When PbNbCSn [R3m] is calculated with r²SCAN+rVV10, the volume is 22.5 Å³ per atom.

When trigonal HfZr2Se6 [No. 164] is calculated with MACE-MPA-0 (machine-learned potential) (remark: doubtful: it relaxed to a cell whose proportions differ from the given one's by over 8%), the volume is 23.6 Å³ per atom.

In the lab, TiPt (Pm-3m) shows a volume of 16.26 Å³/atom (diffraction). When B2 TiPt [Pm-3m] is calculated with PBEsol, the volume is 15.5 Å³ per atom.

When zinc-blende aluminium phosphide [No. 216] (uniaxial strain ∥ [001]: -0.75%) is calculated with BLYP+D3(BJ), the volume is 20.4 Å³ per atom.

We ran SevenNet-0 (machine-learned potential) on C14 Laves phase NbFe2 (biaxially strained by -4.5% in the (0001) plane) and found that its volume is 12.4 Å³ per atom.

When tetragonal Ti4Co5Ni [No. 123] (biaxially strained by -1% in the (110) plane) is calculated with PET-OMat-S (machine-learned potential), the volume is 12.5 Å³ per atom.

We ran WC on CuAlC2O6 [R-3] (+1.5% biaxial strain in the (0001) plane) and found that its volume is 9.1 Å³ per atom.

We ran PBE on InGaAsSb [Pmm2] and found that its volume is 29.7 Å³ per atom.